First-principles data

- spinel CdFe₂O₄: BLYP ΔHf -1.2 eV atom⁻¹; vs experiment: formation enthalpy -1065 kJ/mol (298 K)
- CaTaO2N (Pmc21): PBE0 ΔHf -2.5 eV atom⁻¹
- wurtz-stannite Cu₂MgSiS₄: DFT-PBE ΔHf -0.7 eV atom⁻¹
- orthorhombic Eu1 Li1 P1 Se4 (Ama2): DFT-HSE06 ΔHf -1.0 eV atom⁻¹
- MoSi2-type Hf₂Cu (I4/mmm): rVV10 ΔHf -0.2 eV atom⁻¹
- half-Heusler TiPtSn: rev-vdW-DF2 ΔHf -0.8 eV atom⁻¹
- tetragonal Ag1 Zr2 (I4/mmm): revPBE+D3 ΔHf -0.1 eV atom⁻¹
- chalcopyrite CuInTe₂: vdW-DF-cx ΔHf -0.2 eV atom⁻¹; vs experiment: formation enthalpy -107.1 kJ/mol
- hexagonal WC (P-6m2): PET-OMat (a learned potential that was trained on PBE), at its own relaxed structure and not DFT's ΔHf -0.1 eV atom⁻¹; vs experiment: formation enthalpy -40 kJ/mol (α, single crystal)
- hexagonal Ce3 Ga3 Ge2 O10 S3 (P-62c): HSE06+D3 ΔHf -2.4 eV atom⁻¹
- vacancy-ordered double perovskite Cs₂TeBr₆ (Fm-3m): DFT (LDA) ΔHf -1.1 eV atom⁻¹
- Pb7Bi4Se13 (C2/m): OFR2 ΔHf -0.5 eV atom⁻¹
- cubic Laves phase ZrCo₂: vdW-DF3-opt2 ΔHf -0.4 eV atom⁻¹; vs experiment: formation enthalpy -107 kJ/mol (298 K, direct synthesis calorimetry)
- filled skutterudite PrFe₄P₁₂: revPBE+D3 ΔHf -0.8 eV atom⁻¹
- zabuyelite (Li₂CO₃): RPBE ΔHf -1.8 eV atom⁻¹; vs experiment: formation enthalpy -289.7 kcal/mol (298 K)
- BiO(IO3) (Pca21): PBE0 ΔHf -0.6 eV atom⁻¹
- B2 ZrCo (Pm-3m): r2SCAN+rVV10 ΔHf -0.3 eV atom⁻¹; vs experiment: formation enthalpy -71.6 kJ/mol (298 K, direct synthesis calorimetry)
- Ba2YbTaO6 (Fm-3m): PBE0 ΔHf -3.2 eV atom⁻¹
- chalcopyrite CdGeAs2 (I-42d): r2SCAN+D4 ΔHf -0.1 eV atom⁻¹; vs experiment: formation enthalpy -64.8 kJ/mol
- trigonal Fe1 I2 (P-3m1): DFT-PBEsol ΔHf 0.0 eV atom⁻¹; vs experiment: formation enthalpy -27.8 kcal/mol (298 K)
- orthorhombic Ba4 O10 Ru3 (Cmce): DFT-PBE ΔHf -1.9 eV atom⁻¹
- orthorhombic IrSi: DFT-HSE06 ΔHf -0.9 eV atom⁻¹; vs experiment: formation enthalpy -128 kJ/mol (298 K)
- pyrite FeS₂: vdW-DF3-opt2 ΔHf -0.7 eV atom⁻¹; vs experiment: formation enthalpy -177.9 kJ/mol (298 K)
- ferroelectric LiTaO₃: rVV10 ΔHf -2.9 eV atom⁻¹; vs experiment: formation enthalpy -1419.2 kJ/mol (hexagonal, 298 K)